First-principles data

Task: estimate the PBE result for lithium hexaboride (Pm-3m).
Answer: calculated bandgap energy 0.00 eV

Task: estimate the HSE06 result for Zn₅ClO₃₁N₉ (P1).
Answer: calculated bandgap energy 4.42 eV

Task: estimate the r2SCAN+rVV10 result for Cs2Rb5Tl2Br9 (Amm2).
Answer: calculated bandgap energy 3.52 eV

Q: What does HSE06 give for BeGa3AsTe4 (P1)?
A: The calculated bandgap energy is 1.86 eV.

Task: estimate the r2SCAN result for SnPt₂Lu (P6₃/mmc).
Answer: calculated bandgap energy 0.00 eV

Task: estimate the HSE06 result for NaRuIrO6 (P312).
Answer: calculated bandgap energy 1.61 eV

In the lab, CsInSe2 (phase not stated) shows a band gap of 2.81 eV.
Task: estimate the HSE06 with spin-orbit coupling result for CsInSe2 (C2/c).
Answer: calculated bandgap energy 2.87 eV

Q: What does r2SCAN+U give for RbPdCrF6 (Pnma)?
A: The calculated bandgap energy is 1.59 eV.

Q: What does r2SCAN give for AuLaO₃ (Pbcm)?
A: The calculated bandgap energy is 2.25 eV.

Task: estimate the r2SCAN result for Mn₂MgSb₂ (P-3m1).
Answer: calculated bandgap energy 0.73 eV

Task: estimate the HSE06 result for Ag4VO4Cl (I-4).
Answer: calculated bandgap energy 2.57 eV

Task: estimate the r2SCAN+rVV10 result for AgCsF₅ (P4/nmm).
Answer: calculated bandgap energy 0.23 eV

Q: What does r2SCAN give for Cu₇Pd₉ (Pm-3m)?
A: The calculated bandgap energy is 0.00 eV.

Q: What does r2SCAN give for In₂ZnHgNa₄ (P-4m2) (without spin polarization)?
A: The calculated bandgap energy is 0.00 eV.

Q: What does DD-r2SCANH with spin-orbit coupling give for KTlF4 (I41/a)?
A: The calculated bandgap energy is 7.06 eV.

Task: estimate the r2SCANh result for AuLi₄Cl₅ (P-31m).
Answer: calculated bandgap energy 3.60 eV

Q: What does PBE give for HfSeS (Pnma)?
A: The calculated bandgap energy is 0.79 eV.

Task: estimate the HSE06 result for MnNiS₂ (P-3m1).
Answer: calculated bandgap energy 2.10 eV

Q: What does HSE06 give for MoTa₂SnS₆ (P6₃22)?
A: The calculated bandgap energy is 1.06 eV.

Task: estimate the HSE06 result for LiMg2AlO4 (Fmmm).
Answer: calculated bandgap energy 7.15 eV

Experimentally, K2PdCl4 (P4/mmm) has an optical gap of 1.83 eV (single crystal, 8 K, optical absorption).
Task: estimate the HSE06 result for K2PdCl4 (C2/m).
Answer: calculated bandgap energy 3.29 eV

Task: estimate the HSE06 result for PdFeOCl₃ (P2₁/m).
Answer: calculated bandgap energy 2.20 eV

Task: estimate the PBE0 result for Cs2RbBiF6 (Fm-3m).
Answer: calculated bandgap energy 6.81 eV

Task: estimate the r2SCAN result for ZrHfO₂F₄ (C2) (without spin polarization).
Answer: calculated bandgap energy 5.31 eV

Task: estimate the r2SCAN result for CuNaSe (P4/nmm).
Answer: calculated bandgap energy 0.59 eV

Task: estimate the HSE06 result for Li3CaVN3 (R-3).
Answer: calculated bandgap energy 3.64 eV

Q: What does PBE give for ScFeSbO₆ (P-31c)?
A: The calculated bandgap energy is 0.00 eV.

Q: What does HSE06 give for sodium hexabromoplatinate(IV) (R-3)?
A: The calculated bandgap energy is 2.61 eV.

Q: What does r2SCAN+U give for AlMn₃Li₂O₈ (C2/m)?
A: The calculated bandgap energy is 0.97 eV.

Task: estimate the r2SCAN+rVV10 result for IrK₂O₃ (Immm).
Answer: calculated bandgap energy 0.00 eV

Q: What does HSE06 give for SrCaC₂O₆ (P2₁)?
A: The calculated bandgap energy is 7.06 eV.

Q: What does HSE06 give for BiCsF₄ (P6₃/mmc)?
A: The calculated bandgap energy is 6.17 eV.